Calculated properties

[PBE0@PBE] MgZnO2, (110) film, about 8 Å thick ({100} on the underlying cubic axes), with Ge for the outermost Zn: ionization potential = 5.46 eV
[LDA] GeN2OSi(010) surface in Cc, thickness t = 5.6 Å: ionization potential = 6.61 eV
[PBEsol] FeCoTe2 in Imm2, (100) surface, 9.8 Å film: mean distance to the closest neighbouring atom = 2.454 Å, geometric slab thickness excluding atomic radii = 8.129 Å, smallest interatomic separation = 2.338 Å
[PBE0@PBE] Al6AsP5 in Cm: calculated E_g = 2.86 eV
[LDA] θ-Al2O3 in C2/m, (100) surface, 22.7 Å film: ionization potential = 7.03 eV
[PBEsol] AlBN2 in Pmn21: cell length a = 2.822 Å, unit-cell parameter b = 5.044 Å, unit cell dimension c = 4.502 Å, calculated density = 3.411 g cm⁻³, mean distance to the closest neighbouring atom = 1.636 Å, smallest interatomic separation = 1.545 Å
[MS2] Na3Bi (sodium bismuthide) in Fm-3m, (110) surface plane, thickness t = 10.7 Å: workfunction = 3.28 eV
[MACE-MPA-0 (machine-learned potential)] ordered LuTa0.5Nb0.5O4 in I-4m2: formation enthalpy = -3.27 eV per atom
[PBE+D3(BJ)] BiSSe2Y in R3m, free-standing 2D crystal, 1-layer-thick film: energy of cleavage = 0.38 J/m²
[optB88-vdW] ordered Cs1.5K0.5LiLaCl6 in P-4m2 (remark: doubtful: it includes the strain energy of another functional's geometry): formation enthalpy = -2.62 eV per atom
[RPBE] litharge (lead(II) oxide), free-standing 2D crystal, 2 layers thick: electron affinity = 2.02 eV
[PBEsol] FeCo3 in Pm-3m, (111) surface, 8.0 Å film: calculated E_g = 0.00 eV
[PBEsol] InGa2NAs2 in P3m1, neutral O interstitial, 24-atom cell: maximum displacement of a host atom from its unrelaxed position = 0.512 Å
[PBEsol] Co-Cu-Al compound CoCuAl in F-43m: C44 = 13.32 GPa
[PBE] MnP-type chromium phosphide in Pnma: atomic volume = 12.1 Å³/atom; vs measured: volume 12.47 Å³/atom (diffraction)
[rev-vdW-DF2] BN (boron nitride) in P-6m2, substitutional carbon on the nitrogen site (site 1 of 2), dopant: C, 4.17%: total magnetization of the cell = 0.999 μB, largest on-site spin moment = 0.271 μB